Calculated properties

formula  symmetry  case  functional  remark  result  experiment
W2Se3Te  -  sheet, +1.5% uniaxial strain in its plane, at right angles to a shortest lattice vector  DFT (r2SCAN)  doubtful  electron affinity 3.96 eV  -
GaAlP2  #160  under biaxial strain of -3.6% in the (0001) plane, other dimensions fixed  CHGNet 0.3.0 (machine-learned potential)  -  total energy per atom referenced to zero strain 29.26 meV per atom; mean biaxial stress (tension positive) -7.124 GPa  -
cubic GeTe  Fm-3m  -  DFT (PBEsol)  -  computed lowest direct band-gap energy E_dir 0.271 eV  -
BaCaF4  #166  -  DFT (PBE)  doubtful  hole effective mass (harmonic mean over directions) 5.334 m_e  -
strontium selenogallate  #66  +1.2% biaxial strain parallel to (010)  DFT (r2SCAN)  -  largest Ga–ligand distance in the first coordination shell 2.453 Å; strain perpendicular to the (010) plane -0.734 %  -
rutile germanium dioxide  -  -0.8% strain applied along the [100] axis  rigid-ion Morse (force field)  -  V/N 9.4 A^3/atom  unstrained GeO2 (P42/mnm): volume 9.21 Å³/atom (diffraction)
Nb2S5  #65  -  SevenNet-l3i5 (machine-learned potential)  doubtful: it relaxed to a cell whose proportions differ from the given one's by over 8%  formation energy from the elements -0.61 eV/atom  -
CuPt-ordered InGaP2  #160  -1% biaxial strain parallel to (0001)  DFT (PBE)  -  strain perpendicular to the (0001) plane 0.494 %  -
Cd5Hg3Te8  #6  Pm atomic arrangement with 54% mixed pairs  DFT (r2SCAN)  -  formation energy from the elements -0.42 eV/atom  -
Mo4CoNi  R-3m  at 6 GPa  DFT (PBE)  -  volumetric strain -3.384 %  -
Ti3Ta3C4N2  #99  +3.6% shear deformation between [110] and [001]  DFT (PBE)  -  electronic DOS in a window of about ±0.4 eV centered on the Fermi energy 0.359 states/eV per atom; total energy per atom referenced to zero strain 7.276 meV per atom; tangential stress 6.051 GPa  -
Sr3AsBi  #221  under 3 GPa  hybrid DFT (HSE06)  -  computed lowest direct band-gap energy E_dir 0.380 eV  -
Ge7Sn  #156  -3% biaxial strain parallel to (0001)  GFN1-xTB (tight binding)  -  total energy per atom referenced to zero strain 17.62 meV per atom; mean biaxial stress (tension positive) -3.808 GPa  -
Cd4HgS2Te3  #8  under biaxial strain of +2% in the (100) plane, other dimensions fixed  DFT (PBE)  -  mean biaxial stress (tension positive) 1.672 GPa  -
MgI2  -  sheet, -0.8% uniaxial strain in its plane, at right angles to a shortest lattice vector  vdW-DF-cx  -  electron affinity 2.51 eV  -
Si2N2O  Cmc21  -  PET-OMat-S (machine-learned potential)  -  V/N 12.2 A^3/atom  volume 11.82 Å³/atom (diffraction)